r2SCAN+U predicts that MnMo(BO$_{3}$)$_{2}$ (R-3, #148) has a volume of 10.0 Å³/atom. DFT (r2SCAN) predicts that Rb$_{4}$CoO$_{2}$F$_{3}$ (Cmmm, #65) has a volume of 23.9 Å³/atom. r2SCAN+rVV10 predicts that Rb$_{4}$Cu$_{4}$Br$_{8}$Cl$_{3}$ (P4/mmm, #123) has a volume of 26.6 Å³/atom. DFT (r2SCAN) gives Sr$_{3}$V$_{2}$H$_{2}$O$_{5}$ (Immm, #71) a volume of 12.3 Å³/atom. DFT (r2SCAN) gives ordered Na$_{0.5}$Li$_{0.5}$SbO$_{2}$ (Pc, #7) a volume of 17.4 Å³/atom. DFT (PBE) predicts that SiC (P-3m1) has a volume of 10.7 Å³/atom. In experiments on SiC (R3m), the volume is 10.35 Å³/atom (diffraction). DFT (r2SCAN) predicts that Fe2MnGa (Cmcm) has a volume of 12.7 Å³/atom. r2SCAN+rVV10 gives YAuSn (R3m) a volume of 24.1 Å³/atom. Experiment gives YAuSn (P63mc) a volume of 22.87 Å³/atom (diffraction). DFT (r2SCAN) predicts that LuB$_{3}$C (Cmmm, #65) has a volume of 10.6 Å³/atom. optB86b-vdW predicts that LiOH·H$_{2}$O (Cmc2$_{1}$, #36) has a volume of 7.7 Å³/atom. When LiH3O2 (C2/m) is measured, the volume is 7.59 Å³/atom (diffraction). r2SCAN+U gives Ba$_{2}$MnTcO$_{6}$ (Fm-3m, #225) a volume of 13.6 Å³/atom. PBE0 predicts that ordered Rb$_{0.5}$Li$_{0.5}$AlSe$_{2}$ (Cc, #9) has a volume of 27.6 Å³/atom. DFT (r2SCAN) gives SrSmAl8 (P4/mmm) a volume of 21.1 Å³/atom. r2SCAN+rVV10 gives BeSbF5 (Pnma) a volume of 15.0 Å³/atom. r2SCAN+rVV10 predicts that ordered La$_{2}$SnI$_{0.5}$Cl$_{1.5}$ (P3m1, #156) has a volume of 33.0 Å³/atom. hybrid DFT (HSE06) predicts that Na2LiAsS4 (I-42m) has a volume of 22.8 Å³/atom. r2SCAN+rVV10 predicts that Rb$_{3}$AcBr$_{6}$ (P2$_{1}$/c, #14) has a volume of 40.8 Å³/atom. r2SCAN+U+rVV10 gives Cs$_{2}$CuMnBr$_{6}$ (Cmc2$_{1}$, #36) a volume of 30.5 Å³/atom. DFT (r2SCAN) predicts that Nb4Co7Ga2Ge2 (P-421m) has a volume of 13.4 Å³/atom. r2SCAN+rVV10 predicts that KRu2Sb2 (I4/mmm) has a volume of 24.1 Å³/atom. r2SCAN+rVV10 gives B14Se5 (C2) a volume of 13.0 Å³/atom. DFT (PBE) gives yttrium monohydride (YH) (P-3m1, #164) a volume of 17.4 Å³/atom. LAK gives LiBeP (P4/nmm, #129) a volume of 13.1 Å³/atom. In the lab, LiBeP (P4/nmm) shows a volume of 13.15 Å³/atom (diffraction). DFT (r2SCAN) predicts that PdSeS (P21/c) has a volume of 21.7 Å³/atom.